Computed values

Formula, Symmetry, System, Method, Mean atomic volume [A^3/atom], expt.
cubic barium difluoride, -, -2% biaxial strain in the (001) plane, GGA-PBEsol, 18.8, unstrained BaF2 (Fm-3m): volume = 19.86 Å³/atom (diffraction)
Al2SbAs, P4/mmm, -, HSE, 20.8, -